DFT results

GGA-PBEsol gives LuRhCo [Imma] (-1.5% biaxial strain in the (001) plane) a density of states within about 0.2 eV of the Fermi level of 1.013 states/eV per atom, a spin polarisation near the Fermi level of -20.09 %, a largest spin moment on one atom of 0.637 μB, an energy relative to the unstrained cell of 4.911 meV/atom and a mean in-plane stress, positive in tension of -3.649 GPa.

GGA-PBEsol predicts that orthorhombic GeZrO3 [#38] has a hole mass (harmonic mean over directions) of 0.774 m_e.

As measured, unstrained HfSe2 (1T, P-3m1) has a smallest direct gap of 2.02 eV (reflectivity). r2SCAN+rVV10 predicts that 1T-HfSe2 [#164] (shear strain of +1.2% between the [11-20] and [0001] directions) has a computed smallest direct gap of 1.666 eV.

r²SCAN gives a sheet of GeSb2Se4 (+2% uniaxial strain in its plane, at right angles to a shortest lattice vector) (remark: doubtful) an ionization potential of 4.96 eV.

Experimentally, VC (Fm-3m) has a shear modulus of 159 GPa and a Young's modulus of 422 GPa. GGA-PBE gives B1 VC a density of states within about 0.2 eV of the Fermi level of 0.565 states/eV per atom, a mean Fermi velocity of 4.658 10⁵ m/s, a shear modulus (Hill average) of 218.5 GPa, a Young's modulus (Hill average) of 531.4 GPa, an elastic constant C11 of 652.8 GPa and an elastic constant C12 of 141.4 GPa.

RPBE predicts that rhombohedral CaMnF2I2 [#166] has a net magnetic moment of 0.83 μB per atom.

BLYP predicts that hexagonal HfZr3 [#194] (under biaxial strain of -0.8% in the (0001) plane) has a density of states within about 0.2 eV of the Fermi level of 0.971 states/eV per atom.

MACE-MPA-0 (machine-learned potential) gives orthorhombic FeCoNi2 [#51] a volume of 11.2 Å³ per atom.

MACE-MPA-0 (machine-learned potential) gives tetragonal ZrTi2MoN4 [#123] a bulk modulus of 244 GPa.

Measurements on MnNi3 (Pm-3m) find a saturation moment per atom of 1.02 μB (Cu3Au type (L1_2)). GGA-PBE gives Cu3Au-type MnNi3 a net magnetic moment of 1.18 μB per atom.

PET-OMat-S (machine-learned potential) gives tetragonal ThRu2Si2 [#139] a lowest optical phonon at the zone centre (negative if imaginary) of 103.5 cm⁻¹.

GGA-PBE gives Mg2Cd2SeTe3 [Amm2] a lowest optical phonon at the zone centre (negative if imaginary) of 30.29 cm⁻¹.

GGA-PBE predicts that tetragonal Li2MnCoAs2 [#115] (uniaxially strained by +1.6% along [100]) (remark: doubtful) has a volume of 15.2 Å³ per atom.

GGA-PBEsol predicts that GaAlPSb [R3m] has a formation energy of -0.18 eV per atom.

Measurements on AlSb (zincblende, F-43m) find a smallest direct gap of 2.3 eV (295 K, critical point E0, electroreflectance). LDA gives wurtzite AlSb [#186] a computed smallest direct gap of 0.984 eV.

EAM (force field) predicts that purple plague (AuAl2) [#225] (+1.6% uniaxial deformation along [001], cell otherwise fixed) has an energy relative to the unstrained cell of 0.708 meV/atom and a uniaxial stress, positive in tension of 0.708 GPa.

r²SCAN predicts that monoclinic InGa3As3Sb [#8] (uniaxially strained by +4.5% along [001]) has a lattice constant a of 13.70 Å, a lattice constant b of 4.124 Å, a lattice constant c of 7.558 Å, a density of 5.288 g/cm³, a mean distance to the nearest neighbour of 2.520 Å and a shortest distance from As to its first shell of neighbours of 2.455 Å.

PBE+D3(BJ) gives hexagonal AlB7Sb8 [#187] a computed band gap of 0.00 eV.

PET-MAD-S 1.6 (machine-learned potential) gives monoclinic HfZr2N3 [#11] a bulk modulus of 211 GPa.

GGA-PBE gives tetragonal CoPtNi6 [#123] a net magnetic moment of 0.75 μB per atom.

GGA-PBE predicts that rhombohedral MgCdS2 [#166] (under biaxial strain of +0.75% in the (0001) plane) has a strain normal to the (0001) plane of -0.539 %.

Experiment gives unstrained SiC (3C (zinc blende), F-43m) a highest zone-centre phonon of 797.5 cm⁻¹ (292 K, FTIR reflectance). GFN1-xTB (tight binding) gives rock salt SiC (uniaxially strained by +1.2% along [111]) (remark: without LO-TO splitting) a highest zone-center phonon frequency of 287 cm⁻¹.

HSE06 gives Li2TiWO6 [R3] (+1.2% uniaxial strain along [0001]) a computed band gap of 4.23 eV.

LDA predicts that Hf3SSe5 [P3m1] (at 2 GPa) (remark: doubtful: the gap is so narrow that the bands may be crossed or inverted) has a computed smallest direct gap of 1.070 eV.

SevenNet-0+D3(BJ) (machine-learned potential) gives monoclinic InCu7O4 [#10] (uniaxially strained by +3% along [001]) (remark: doubtful: it relaxed to a cell whose proportions differ from the given one's by over 8%) a volume of 13.1 Å³ per atom.

In the lab, unstrained WC (WC type, P-6m2) shows a bulk modulus of 384 GPa. GGA-PBE predicts that rock salt WC (cell parameters taken from TaC) has a bulk modulus of 278 GPa.

revTPSS gives hexagonal Pt2Cu3Al3 [#187] a density of states within about 0.2 eV of the Fermi level of 0.446 states/eV per atom.

Measurements on PbI2 (P63mc) find a = 4.557, c = 13.958 Å (Cd(OH)Cl type (C27)). Measurements on PbI2 (hexagonal (brucite type), P-3m1) find a density of 6.16 g/cm³. rev-vdW-DF2 gives 4H-PbI2 [P63mc] a lattice constant a of 4.576 Å, a lattice constant c of 14.16 Å, a density of 5.960 g/cm³ and a mean distance to the nearest neighbour of 3.251 Å.

vdW-DF-cx predicts that rhombohedral CaZnTe2 [#166] has an elastic constant C13 of 33.51 GPa, an elastic constant C33 of 86.06 GPa, an elastic constant C44 of 21.90 GPa, a Poisson's ratio (Hill average) of 0.318, a longitudinal speed of sound in a polycrystal of 3.841 km/s and a transverse speed of sound in a polycrystal of 1.983 km/s.

TPSS predicts that cubic SrSnO3 [Pm-3m] (-2% uniaxial strain along [111]) has a mean electron effective mass of 0.20 electron masses.

MACE-MPA-0 (machine-learned potential) predicts that tetragonal LaNi2Sn2 [#139] has a volume of 21.3 Å³ per atom.

AM05 gives cubic RuSi2 [#225] (cell parameters taken from NiSi2) a computed band gap of 0.00 eV.